r2SCAN predicts that Al3 Ga1 Nb2 Zr3 (space group P-3m1) has a ρ_calc of 6.09 g/cm3, a formation energy with respect to competing phases of 125 meV per atom, an atomization energy per atom of 5.23 eV per atom and a DOS(EF) of 0.76 per eV per atom.
r2SCAN predicts that ZrAuIn (space group F-43m) has a magnetic moment of 0.00 Bohr magnetons per atom.
HSE06 predicts that zinc-blende beryllium polonide (space group F-43m) has a calculated smallest direct band-gap energy Eg,dir of 2.52 eV.
r2SCAN+rVV10 gives indium antimonide (InSb) a ρ_calc of 5.67 g/cm3, a formation energy with respect to competing phases of -183 meV per atom and an atomization energy per atom of 2.92 eV per atom. In experiments on it, the density is 5.789 g/cm³ (cubic, single crystal, 298 K) and the cohesive energy is 523 kJ/mol (298 K, enthalpy of atomization at 25 C).
r2SCAN predicts that Pt6BeHg2 (space group P-3m1) has a rigidity modulus of 24 GPa and a Young's modulus (Y) of 70 GPa.
r2SCAN predicts that cubic strontium molybdate(IV) has a ρ_calc of 6.07 g/cm3, a formation energy with respect to competing phases of -7 meV per atom, an atomization energy per atom of 5.83 eV per atom and a DOS(EF) of 0.28 per eV per atom. Experimentally, SrMoO3 (Pm-3m) has a density of 6.127 g/cm³ (cubic perovskite, theoretical density).
PBE predicts that sodium thioantimonite (Na3SbS3) (space group R3m) has a ρ_calc of 2.40 g/cm3 and an atomization energy per atom of 2.96 eV per atom.
r2SCAN gives Hf2BSe (space group P63/mmc) a rigidity modulus of 108.8 GPa and a Young's modulus (Y) of 261 GPa.
PBE gives B2 Hg1 Li2 (space group P-6m2) an E_form of -0.20 eV per atom.
r2SCAN gives Cr1 F1 O4 Rb3 (space group I4/mcm) a ΔE for O2 release of 5.57 eV per molecule and a first-step weight loss due to O2 release of 3.6 %.
r2SCAN gives Al3 Na3 Sb4 (space group I-43d) a magnetic moment of 0.00 Bohr magnetons per atom.
r2SCAN predicts that As1 Ir1 Na2 (space group Cmcm) has a magnetic moment of 0.00 Bohr magnetons per atom.
HSEsol gives Ca1 Cs1 Mg3 P3 (space group Pmm2) a calculated smallest direct band-gap energy Eg,dir of 2.07 eV, a ρ_calc of 2.64 g/cm3 and a formation energy with respect to competing phases of 175 meV per atom.
r2SCAN+D4 predicts that zirconium oxysulfide (ZrOS) (space group R-3m) has a volume per atom of 17.0 Å³ per atom. In experiments on ZrOS (P213), the volume is 15.40 Å³/atom (diffraction).
r2SCAN+rVV10 predicts that Be2(BO3)(OH)·H2O (space group P1) has a volume per atom of 8.1 Å³ per atom.
r2SCAN predicts that Mo2 Re1 Si6 (space group I4/mmm) has a rigidity modulus of 175 GPa and a Young's modulus (Y) of 418 GPa.
PBE predicts that BaEuO2 (space group Fd-3m) has a ρ_calc of 7.18 g/cm3, a formation energy with respect to competing phases of 23 meV per atom, an atomization energy per atom of 5.15 eV per atom and a DOS(EF) of 0.85 per eV per atom.
r2SCAN gives Ca1 In3 Ni1 (space group Pmma) a ρ_calc of 6.70 g/cm3, a formation energy with respect to competing phases of 40 meV per atom, an atomization energy per atom of 3.19 eV per atom and a DOS(EF) of 0.40 per eV per atom.
r2SCAN gives Ag1 Cs3 Fe1 O4 (space group C2/c) an E_form of -1.30 eV per atom.
PBE predicts that Ta2Os5SiB2 (space group P4/mbm) has a magnetic moment of 0.00 Bohr magnetons per atom.
r2SCAN+rVV10 predicts that Be1 Mn4 N2 Zr2 (space group I4mm) has a ρ_calc of 6.33 g/cm3, a formation energy with respect to competing phases of 87 meV per atom, an atomization energy per atom of 5.22 eV per atom and a DOS(EF) of 0.49 per eV per atom.
PBE predicts that YMnPd2Sb2 (space group P-4m2) has a magnetic moment of 0.70 Bohr magnetons per atom.
r2SCAN gives Ge4 Sc9 Y3 (space group P4mm) a max. atomic moment of 0.25 μ_B, a μ_0M_s of 0.00 T, an absolute value of the spin polarization at EF of 0.0 % and an energy gain of the FM state over the most stable alternative spin configuration of -2 meV per magnetic atom.
r2SCAN predicts that K2NiP2 (space group Cmcm) has a formation energy with respect to competing phases of -48 meV per atom.